Simulation summary

| crystal | symmetry | case | observed | theory | remark | result |
|---|---|---|---|---|---|---|
| alpha-NiS | P63/mmc | +1% biaxial strain in the (0001) plane | unstrained NiS (P63/mmc): volume 13.60 Å³/atom (diffraction) | MACE-MPA-0 (machine-learned potential) | - | V/N 13.6 Å³/atom |
| 4H-carborundum | P63mc | +1.2% biaxial strain in the (0001) plane | unstrained SiC (24-layer polytype, R3m): volume 10.37 Å³/atom (diffraction) | PBE | - | V/N 10.7 Å³/atom |
| GaIn3Se2S2 | P3m1 | at 6 GPa | - | PBE+D3(BJ) | - | lattice parameter a 3.751 Å; unit cell dimension c 15.25 Å; ρ 5.687 g/cc; average distance from each atom to its closest neighbor 2.500 Å; shortest Ga–neighbor distance in the first coordination shell 2.447 Å; d_max from Ga to its first coordination shell 2.555 Å |
| Mg2Hg2Se3Te | Cm | - | - | PW91 | doubtful: the gap is so narrow that the bands may be inverted | electron effective mass 0.07 m_e |
| Ru2CaBaO6 | I-42m | - | - | r2SCAN | - | magnetic moment 0.40 μB/atom |
| CP2 | Pa-3 | - | - | MACE-MPA-0 (machine-learned potential) | - | V/N 12.2 Å³/atom |
| Sn2GeC | Pm | - | - | PET-OMat-S (machine-learned potential) | - | formation energy per atom 0.49 eV/atom |
| Ni2CoFe | Cm | +2% biaxial strain in the (001) plane | - | LDA | doubtful | magnetic moment 1.31 μB/atom |
| Cd3Y | Fm-3m | - | volume 25.45 Å³/atom (diffraction) | PW91 | - | V/N 23.2 Å³/atom |
| ZrTa3Nb4N8 | P3m1 | +1% biaxial strain in the (0001) plane, other dimensions held | - | PBE | - | D(E) averaged from about 0.4 eV below to about 0.4 eV above EF 0.249 states/eV per atom; strain energy 4.966 meV/atom; average in-plane normal stress (+ tensile, − compressive) 7.458 GPa |
| IrNi3Si8 | P4/mmm | - | - | PBE | - | ρ 5.893 g/cc; average distance from each atom to its closest neighbor 2.368 Å; lattice parameter a 3.916 Å; unit cell dimension c 10.90 Å; ⟨dNN⟩ (Ir site, 8-fold coordination) 2.452 Å |
| MoNb2HfN4 | P2/m | +1% biaxial strain in the (001) plane | - | MACE-MPA-0 (machine-learned potential) | - | V/N 11.2 Å³/atom |
| Ni4SiGe3 | Pmn21 | - | - | r2SCAN | - | D(E) averaged from about 0.4 eV below to about 0.4 eV above EF 0.294 states/eV per atom |
| NbHfSr2O6 | I4/m | - | - | SevenNet-0 (machine-learned potential) | - | V/N 13.7 Å³/atom |
| BiAgPCl | - | 2D sheet, +1% biaxial strain in its plane | - | MACE-MPA-0 (machine-learned potential) | without LO-TO splitting | highest optical phonon frequency at Γ 250 cm-1 |
| Sc2PCl3 | P4/mmm | +3% uniaxial strain along [110], other dimensions held | - | PBEsol | - | D(E) averaged from about 0.2 eV below to about 0.2 eV above EF 0.327 states/eV per atom; strain energy 6.915 meV/atom; longitudinal stress in uniaxial tension (+) or compression (−) 3.450 GPa |
| ScTiAl2O6 | I-42m | at 5 GPa | - | r2SCAN | - | largest local magnetic moment (spin contribution) 0.918 μB |
| SnPbO2Se | I4mm | at 9 GPa | - | rev-vdW-DF2 | - | D(E) averaged from about 0.2 eV below to about 0.2 eV above EF 0.300 states/eV per atom |
| HfSTe | - | 2D sheet, +0.5% biaxial strain in its plane | - | r2SCAN | - | average in-plane stress σ2D (+ tensile, − compressive) 0.406 N/m |
| white tin (elemental tin) | - | - | - | PBE | - | D(E) averaged from about 0.2 eV below to about 0.2 eV above EF 0.502 states/eV per atom; Fermi-surface average of vF 12.38 10⁵ m/s |
| aluminium nitride | P63/mmc | - | AlN (F-43m): highest zone-centre phonon 646 cm⁻¹ (film, infrared spectroscopic ellipsometry) | PET-MAD-S 1.6 (machine-learned potential) | without LO-TO splitting | highest optical phonon frequency at Γ 780 cm-1 |
| ordered Ge0.375Si0.625 | Cmm2 | at 6 GPa | - | PBE | - | lowest optical phonon frequency at Γ (imaginary shown as negative) 76.15 cm-1 |
| ordered W0.75Mo0.25Se3 | P4 | at 2 GPa | - | PBE+D3(BJ) | - | volumetric strain -8.090 % |
| TiZrHf2O8 | Cm | - | - | PBE | - | theoretical electronic band gap 2.94 eV |
| TiSnPb2O6 | Pmm2 | - | - | r2SCAN | - | reciprocal of the direction-averaged inverse hole effective mass 0.605 m_e |
| SnWS4 | P3m1 | - | - | LDA | - | V/N 19.4 Å³/atom |
| ordered HgS0.25Se0.75 | P3m1 | -2.4% biaxial strain in the (0001) plane | - | AM05 | - | V/N 27.2 Å³/atom |
| Pb2NCl | R-3m | - | - | LDA | - | V/N 20.9 Å³/atom |
| Ga4N3Sb | P3m1 | - | - | rev-vdW-DF2 | - | D(E) averaged from about 0.2 eV below to about 0.2 eV above EF 0.134 states/eV per atom |
| TaZrSi2 | R-3m | - | - | PBE | - | ρ0λ averaged over transport directions 13.06 10⁻¹⁶ Ω m²; in-plane ρλ product 12.89 10⁻¹⁶ Ω m²; ρ0λ along c 13.43 10⁻¹⁶ Ω m²; polycrystalline Poisson's ratio ν (Hill average) 0.316; longitudinal sound velocity vl (polycrystalline) 5.317 km/s; transverse sound velocity vt of the polycrystalline aggregate 2.760 km/s |
| Co2Fe3 | Fmmm | - | - | PBEsol | - | V/N 10.9 Å³/atom |
| GeBi4Te7 | P-3m1 | +2% biaxial strain in the (0001) plane | unstrained GeBi4Te7 (P-3m1): band gap 0.21 eV (electrical resistivity) | rev-vdW-DF2 | - | theoretical electronic band gap 0.29 eV |